{"compound": "MgAg2InF7", "space_group": "#74", "system": "Ti on the In site, substituted fraction x = 1/4", "method": "DFT-PBEsol", "computed widest gap near the Fermi level [eV]": 1.184, "computed gap between filled and empty levels [eV]": 0.000}
{"compound": "CaRh2Si2", "space_group": "#139", "system": "Ge on the Si site, substituted fraction x = 1/10", "method": "optB86b-vdW", "remark": "doubtful: it includes the strain energy of another functional's geometry", "substitution energy [eV]": 0.42}
{"compound": "In6AlP3As4", "space_group": "#8", "system": "neutral missing In atom (site 4 of 6), supercell size: 42 atoms", "method": "DFT (LDA)", "remark": "doubtful: the cells may differ in a second way, such as a distortion that only some of them made, so their differences needn't come from the stated change", "density of states within about 0.4 eV of the Fermi level [states/eV per atom]": 0.451}
{"compound": "ordered Ga0.7Al0.3", "space_group": "#2", "system": "neutral interstitial O, supercell size: 30 atoms", "method": "DFT (r2SCAN)", "remark": "doubtful", "density of states within about 0.4 eV of the Fermi level [states/eV per atom]": 0.321}
{"compound": "BaSrMgAs2", "space_group": "#36", "system": "(100) surface, 9.0 Å slab", "method": "hybrid DFT (HSE06)", "ionization potential [eV]": 3.73}
{"compound": "Dion–Jacobson layered perovskite CsBiNb2O7", "method": "DFT (r2SCAN)", "lattice constant a [Å]": 11.54, "lattice constant b [Å]": 5.415, "lattice constant c [Å]": 5.494, "experiment": "a = 11.37, b = 5.422, c = 5.496 Å (295 K, powder XRD, on the paper's own axes)"}
{"compound": "RbSbF3Br", "space_group": "P-1", "system": "(010) surface, 13.6 Å film", "method": "hybrid DFT (HSE06)", "surface energy [J/m²]": 0.10}
{"compound": "Heusler FeCo2Ga", "system": "Cu on the Fe site, substituted fraction x = 1/8", "method": "DFT (r2SCAN)", "substitution energy [eV]": 1.33}
{"compound": "AuPSe4", "space_group": "#2", "system": "Te on the Se site (site 3 of 4), substituted fraction x = 1/24", "method": "HSE06+D3(BJ)", "computed widest gap near the Fermi level [eV]": 1.393, "computed gap between filled and empty levels [eV]": 1.393}
{"compound": "BiIn2Sb3Te9", "space_group": "#1", "system": "neutral Sb-on-In antisite defect (site 1 of 2), supercell size: 30 atoms", "method": "HSE06+D3(BJ)", "density of states within about 0.4 eV of the Fermi level [states/eV per atom]": 0.122}
{"compound": "cubic ZrC", "system": "Sc on the Zr site, substituted fraction x = 1/16", "method": "r²SCAN+SOC", "density of states within about 0.4 eV of the Fermi level [states/eV per atom]": 0.157}
{"compound": "PdSn4", "space_group": "C2/m", "system": "Pb substituting for Sn (site 3 of 3), 1 in 24", "method": "DFT (r2SCAN)", "density of states within about 0.4 eV of the Fermi level [states/eV per atom]": 0.433}
{"compound": "CaMn2As2", "space_group": "#164", "system": "Se on the As site, substituted fraction x = 1/12", "method": "hybrid DFT (HSE06)", "remark": "doubtful", "largest spin moment on one atom [μB]": 4.365}
{"compound": "Pd2SnSe3", "space_group": "P-3", "system": "neutral Pd interstitial, 36-atom cell", "method": "hybrid DFT (HSE06)", "density of states within about 0.4 eV of the Fermi level [states/eV per atom]": 0.419}
{"compound": "ordered ScSBr0.5I0.5", "space_group": "#25", "system": "two-dimensional crystal, number of layers: 2", "method": "r²SCAN+D3(BJ)", "cleavage energy [J/m²]": 0.23}
{"compound": "Zn2WO4", "space_group": "C2/c", "system": "(001) surface, 4.3 Å film", "method": "HISS", "remark": "doubtful: the cells may differ in a second way, such as a distortion that only some of them made, so their differences needn't come from the stated change", "electron affinity [eV]": 3.76}
{"compound": "Zr3Nb2Sn3", "space_group": "#193", "system": "neutral missing Nb atom, supercell size: 32 atoms", "method": "TM", "density of states within about 0.4 eV of the Fermi level [states/eV per atom]": 0.672}
{"compound": "TiW3N4", "space_group": "#44", "system": "(100) surface, 7.1 Å slab", "method": "r²SCAN+D3(BJ)", "surface energy [J/m²]": 3.05}
{"compound": "FeNi5", "space_group": "#123", "system": "(110) surface, 5.2 Å slab", "method": "MACE-MPA-0 (machine-learned potential)", "surface energy [J/m²]": 2.50}
{"compound": "γ-Nb4N3", "system": "Y on the Nb site (5-fold site), substituted fraction x = 1/20", "method": "DFT (r2SCAN)", "density of states within about 0.4 eV of the Fermi level [states/eV per atom]": 0.393}
{"compound": "Cd4HfSnO8", "space_group": "#10", "system": "neutral missing O atom (next to 4 Cd and 1 Sn), supercell size: 28 atoms", "method": "DFT (r2SCAN)", "mean outward shift of the defect site's first shell of neighbours [Å]": -0.044, "largest shift of a host atom [Å]": 0.136}
{"compound": "RbZnP", "space_group": "#194", "system": "(11-20) surface, 10.1 Å slab", "method": "r²SCAN+D4", "electron affinity [eV]": 2.10}
{"compound": "VMo2", "space_group": "#12", "system": "(001) surface, 8.7 Å slab", "method": "DFT (r2SCAN)", "surface energy [J/m²]": 2.96}
{"compound": "ordered Sc0.625In0.375N", "space_group": "#47", "system": "neutral missing In atom (site 3 of 3), supercell size: 32 atoms", "method": "N12", "remark": "doubtful: the moment doesn't fit the electron count, so bands are partly filled on this k-mesh", "computed widest gap near the Fermi level [eV]": 0.286, "computed gap between filled and empty levels [eV]": 0.000}